First-principles data

Calculations on zinc-blende SiGe in F-43m with r2SCAN meta-GGA yield a lattice constant a of 5.544 Å, a density of 3.927 g/cm³, a mean distance to the nearest neighbour of 2.400 Å and a mean distance from Ge to its 4 nearest neighbours of 2.400 Å.
With DFT (PBE), we obtain for a trigonal Nb₂CN(11-20) slab in P3m1, no. 156 (8.1 Å film) (remark: doubtful: it includes the strain energy of another functional's geometry) a surface energy of 1.5 J/m2.
Calculations on CuAu-ordered Ga₀.₅Al₀.₅As in P-4m2, no. 115 with GW (G₀W₀@PBEsol) yield a calculated band gap of 1.7 eV.
With HSE06@PBE, we obtain for a freestanding sheet of hexagonal MoSeTe in P6₃mc, no. 186 (1 layer) a calculated smallest direct gap of 1.739 eV.
Calculations on an orthorhombic PtNiGeSi(010) slab in Pmc2₁, no. 26 (17.7 Å film) with DFT (PBEsol) yield a work function of 4.8 eV.
With DFT (PBEsol), we obtain for a nickel-for-lithium substitution (Ni_{Li}) in hexagonal LiPt₂Sn in P6₃/mmc, no. 194 (1 in 8) (remark: doubtful: it includes the strain energy of another functional's geometry) a substitution energy of 1.5 eV.
With TPSS, we obtain for a rhombohedral ordered AlP₀.₅As₀.₅(11-20) slab in R3m, no. 160 (11.9 Å film) (remark: doubtful: it includes the strain energy of another functional's geometry) a surface energy of 0.8 J/m2.
With DFT (PBEsol), we obtain for a neutral sodium-site vacancy (V_{Na}) in hexagonal NaBi₃ in P6₃/mmc, no. 194 (24-atom cell) a mean outward shift of the defect site's first shell of neighbours of -0.047 Å and a largest shift of a host atom of 0.048 Å.
Calculations on an orthorhombic ordered CdSe₀.₅Te₀.₅(100) slab in Pmn2₁, no. 31 (8.9 Å film) with r2SCAN meta-GGA yield a surface energy of 0.3 J/m2.
With DFT (PBEsol), we obtain for a trigonal HgCd₂ZnO₄(11-20) slab in P3m1, no. 156 (3.5 Å film) a mean distance to the nearest neighbour of 2.013 Å, a distance between the film's outermost nuclei of 1.879 Å and a shortest distance between two atoms of 1.859 Å.
With DFT (PBE), we obtain for Cl substituting for S in WSSe in P-3m1 (1 in 8) (remark: doubtful) a net spin moment of the cell of 0.164 μB and a largest spin moment on one atom of 0.047 μB.
With r2SCAN meta-GGA, we obtain for an orthorhombic TaW₂(001) slab in Fmmm, no. 69 (6.8 Å film) a work function of 5.0 eV.
With DFT (PBE), we obtain for a trigonal ZrSiC₂(11-20) slab in P3m1, no. 156 (8.2 Å film) (remark: doubtful: the cells may differ in a second way, such as a distortion that only some of them made, so their differences needn't come from the stated change) a calculated band gap of 0.4 eV.
With MACE-MPA-0 (machine-learned potential), we obtain for neutral tin on the germanium site (Sn_{Ge}) in hexagonal ordered Sn₀.₅Ge₀.₅ in P6₃mc, no. 186 (36-atom cell, Ge-rich) a formation energy of 0.1 eV.
Calculations on hexagonal HfMn₂ in P6₃/mmc, no. 194 with DFT (PBEsol) yield a volume of 13 Å³/atom. When HfMn2 (P63/mmc) is measured, the volume is 14.79 Å³/atom (diffraction).
Calculations on the (11-20) surface of In2GaAs3 in P3m1 (8.4 Å film) with DFT-LDA yield an electron affinity of 4.1 eV.
Calculations on the (010) surface of Sr3As4 in Fdd2 (13.3 Å film) with r2SCAN meta-GGA yield an ionization energy of 3.5 eV.
With DFT (PBEsol), we obtain for cubic ordered InSb₀.₂₅P₀.₇₅ in P-43m, no. 215 a formation energy of -0.1 eV/atom.
Calculations on an orthorhombic HfIrSi₂(100) slab in Pmn2₁, no. 31 (4.0 Å film) with DFT (PBE) yield a work function of 4.5 eV.
With PET-OMAD-S (machine-learned potential), we obtain for a Th2S3-type titanium(III) oxide(100) slab (7.9 Å film) a surface energy of 1.6 J/m2.
Calculations on the (001) surface of YNbO4 in P2/c (13.1 Å film) with HSE06 hybrid DFT yield an ionization energy of 8.3 eV.
Calculations on a D019 MoCo₃(10-10) slab (8.8 Å film) with DFT (PBE) yield a mean distance to the nearest neighbour of 2.456 Å, a distance between the film's outermost nuclei of 7.144 Å and a shortest distance between two atoms of 2.434 Å.
Calculations on a rock salt yttrium nitride(001) slab in Fm-3m, no. 225 (9.7 Å film) with MACE-MPA-0+D3(BJ) (machine-learned potential) yield a surface energy of 1.5 J/m2.
With DFT-LDA, we obtain for a tetragonal CoAgCu(110) slab in I4mm, no. 107 (9.2 Å film) a work function of 4.9 eV.